DFT results

Ga1 In2 P3 (space group R3, No. 146), neutral point defect P_Ga (site 2 of 2), 24-atom host supercell, chemical potentials taken from the elemental phases | PBEsol+D3(BJ) (remark: doubtful: it includes the strain energy of another functional's geometry) | energy of formation 2.5 eV
As1 Pd5 Zr1 (space group P4/mmm, No. 123), neutral point defect As_Pd (11-fold site), 28-atom host supercell, chemical potentials taken from the elemental phases | hybrid DFT (HSE06) (remark: doubtful: it includes the strain energy of another functional's geometry) | energy of formation 2.0 eV
Hf1 S4 Sc2 (space group Cmmm, No. 65), neutral point defect H_i, 28-site supercell | HISS | density of states within about 0.4 eV of the Fermi energy 0.302 states/eV per atom
Al2 Ga1 In1 P4 (space group Pmm2, No. 25) | MS1 | calculated max. energy gap near E_F 1.981 eV | calculated energy gap between occupied and unoccupied states 1.981 eV
Bi4Si3O12 (space group I-43d), Co substituting for Si, 1 in 6 | DFT (r2SCAN) | calculated max. energy gap near E_F 2.061 eV | calculated energy gap between occupied and unoccupied states 1.222 eV [measured: undoped Bi4Si3O12 (I-43d): optical gap = 4.35 eV (single crystal, transmission cut-off wavelength)]
Hf1 S1 Te1 (space group P2_1/m, No. 11), point defect N_S, 1 out of 8 | DFT (LDA) (remark: doubtful: it includes the strain energy of another functional's geometry) | substitutional energy 0.1 eV
Mg4 Zn5 Zr1(110) (space group P4/mmm, No. 123), film 9.1 angstroms in thickness | DFT-PBEsol | density of states within about 0.2 eV of the Fermi energy 0.458 states/eV per atom
Ag3 Pd2 Pt1 (space group P-3m1, No. 164) | SOGGA | formation energy per atom 0.0 eV per atom